DFT results

Ag2Au [P-3m1, No. 164] was studied in EAM (force field) (remark: without LO-TO splitting), where its highest optical phonon frequency at Γ equals 149 cm⁻¹.

cubic perovskite AlLaO3 (-3% uniaxial deformation along [001]) was studied in MS2, where its V/N equals 10.6 Å³/atom. In experiments on unstrained AlLaO3 (Pm-3m), the volume is 11.11 Å³/atom (diffraction).

Within GGA-PBE, InLi3 [Fm-3m, No. 225] is found to have an electronic density of states near the Fermi level (within about 0.2 eV) of 0.395 states/eV per atom and an average v_F of 8.514 10⁵ m/s.

Within GFN1-xTB (tight binding), Ga3InN3As [Amm2, No. 38] is found to have a lowest optical-branch frequency at the BZ center (negative for an imaginary mode) of 50.56 cm⁻¹.